DFT results

Task: estimate the DFT (PBEsol) result for a sheet of SnGeSe2 in P21/m (1 layer).
Answer: calculated band gap 0.82 eV

Q: What does DFT (PBEsol) give for AlGa2N3 in P3m1?
A: The calculated band gap is 2.28 eV.
Experimentally, AlGa2N3 (alloy, P63mc) has a band gap of 4.09 eV (film, photoluminescence peak).

Task: estimate the DFT (PBEsol) result for Cd4TeS3 in P-43m, no. 215.
Answer: calculated band gap 0.62 eV

Q: What does DFT (PBE) give for a (1 0 0)-oriented CdZn2Te3 surface in I-4m2, no. 119 (8.8-Å-thick slab)?
A: The calculated band gap is 1.68 eV.

Q: What does HSE06@PBE give for wulfenite (PbMoO4) in I41/a?
A: The calculated band gap is 3.81 eV.

Task: estimate the HSE06@PBE result for disilicon dinitride oxide (Si2N2O) in Cmc21, no. 36.
Answer: calculated band gap 6.58 eV

Q: What does HSE06@PBE give for the (110) surface of zinc-blende CdSe in F-43m (12.9 Å film)?
A: The calculated band gap is 1.92 eV.
Experimentally, bulk CdSe (zincblende, F-43m) has a band gap of 1.7 eV (300 K).

Task: estimate the PBE+D3(BJ) result for HfSnSe3Te in Cm, no. 8.
Answer: calculated band gap 0.00 eV

Q: What does PBE+D4 give for β-gallium selenide in P63/mmc, no. 194?
A: The calculated band gap is 0.78 eV.
Measurements on it find a band gap of 2.0 eV.

Task: estimate the DFT-LDA result for a two-dimensional (2D) nanosheet of GeBrI in P3m1, no. 156 (1 monolayer).
Answer: calculated band gap 2.29 eV

Q: What does GW (G0W0@PBEsol) give for Li3PSe2S2 in Fmm2, no. 42?
A: The calculated band gap is 3.83 eV.

Q: What does DFT (PBE) give for Ba2ZrSnO6 in P4/mmm, no. 123?
A: The calculated band gap is 2.14 eV.
Experimentally, BaZr0.5Sn0.5O3 (alloy, Pm-3m) has a band gap of 4.2 eV (UV-vis diffuse reflectance at room temperature).